Calculated properties

BaHfSiCl (R3m) | PW91 | electronic density of states near the Fermi level (within about 0.2 eV): 0.536 states/eV per atom | mean carrier speed at the Fermi energy: 3.987 10⁵ m/s
Ga$_3$PAs$_2$ (Cm), -1.2% uniaxial strain along [001] | PBE | average volume per atom: 22.6 A^3/atom
VSnTe$_4$ (P2/m) | MACE-MPA-0 (machine-learned potential) (remark: not the ground state; doubtful: it includes the strain energy of another functional's geometry) | E$_f$: -0.22 eV per atom
HfWO$_4$ (Cmmm), -1% biaxial strain in the (001) plane | r²SCAN+rVV10 | electronic density of states near the Fermi level (within about 0.2 eV): 0.746 states/eV per atom
Al (Fm-3m), at 16 GPa | AM05 | electronic density of states near the Fermi level (within about 0.2 eV): 0.340 states/eV per atom | mean carrier speed at the Fermi energy: 14.75 10⁵ m/s | direction-averaged Drude plasma frequency: 12.35 eV | direction-averaged ρλ: 5.219 10⁻¹⁶ Ω m²; vs observed: Al (Fm-3m) at ambient pressure: plasma energy 15.1 eV (Drude plasma energy), product of resistivity and mean free path 7.6 10⁻¹⁶ Ω m² (single crystal, by Fuchs' model, residual resistivity against thickness)
FePdAgIn (F-43m), at 4 GPa | CHGNet 0.3.0 (machine-learned potential) | average volume per atom: 16.3 A^3/atom
Al$_3$AgSn (Cm), at 10 GPa | PBEsol | average volume per atom: 16.7 A^3/atom
WMoS2Se2, sheet, +1.6% biaxial strain in its plane | HSE06 | computed E$_{gap}$: 1.89 eV
InScN$_2$ (P$\bar{4}$m2), +0.5% biaxial strain in the (001) plane | GW (G0W0 from PBE) | computed E$_{gap}$: 2.09 eV
Mo2S3Se (P-3m1), +4.5% shear strain between [1-100] and [11-20] | PBE+D3(BJ) (remark: doubtful) | conduction-band effective mass: 0.72 m_0
Ge$_2$Au$_2$Te$_5$ (P$\bar{3}$m1), P-3m1 order with 0% unlike pairs | PBEsol | E$_f$: -0.07 eV per atom
Ga$_2$Al$_3$P$_2$As$_3$ (R3m), +2% uniaxial strain along [1-100] | PBEsol | direction-averaged hole mass m$_h$ (harmonic mean): 0.214 m_0 | energy difference ΔE with respect to the unstrained lattice: 3.043 meV/atom | axial stress under uniaxial loading (tensile positive): 2.297 GPa
VSi (Pnma) | PBEsol | average volume per atom: 12.9 A^3/atom
zinc-blende CuBr, +2% uniaxial strain along [111] | PBE+D3(BJ) | energy difference ΔE with respect to the unstrained lattice: 0.986 meV/atom | axial stress under uniaxial loading (tensile positive): 0.684 GPa
Al$_3$PAs$_2$ (Imm2), -1.5% uniaxial strain along [010] | PBEsol | conduction-band effective mass: 0.31 m_0
Cd$_3$HgSTe$_3$ (Pm) | PBEsol | bulk modulus: 45 GPa
Sr$_2$FeH$_6$ (Fm$\bar{3}$m) | GW (G0W0 from PBE) | computed E$_{gap}$: 2.40 eV
Si$_2$CO$_6$ (C222) | revPBE (remark: doubtful) | direction-averaged hole mass m$_h$ (harmonic mean): 2.362 m_0
Sn$_4$PtS$_{10}$ (P$\bar{3}$m1) | PET-OMAD-S (machine-learned potential) (remark: doubtful: it includes the strain energy of another functional's geometry) | E$_f$: -0.43 eV per atom
orthorhombic perovskite KNbO$_3$, -0.75% biaxial strain in the (100) plane | r2SCAN | computed E$_{gap}$: 2.25 eV
TiCrAlC (P3m1), P3m1 order with 33% unlike pairs | MACE-MPA-0 (machine-learned potential) | average volume per atom: 12.4 A^3/atom
RuB2 (Pmmn) | r²SCAN+rVV10 | computed E$_{gap}$: 0.00 eV; vs observed: band gap 0 eV (orthorhombic layered, puckered boron honeycomb, metallic, no gap)
CdAuP$_3$ (C2/m), -2% biaxial strain in the (010) plane | WC | computed E$_{gap}$: 0.00 eV
Na$_2$CuCl$_3$ (P$\bar{3}$m1), at 12 GPa | HSE06+D3(BJ) | computed E$_g$^dir: 4.615 eV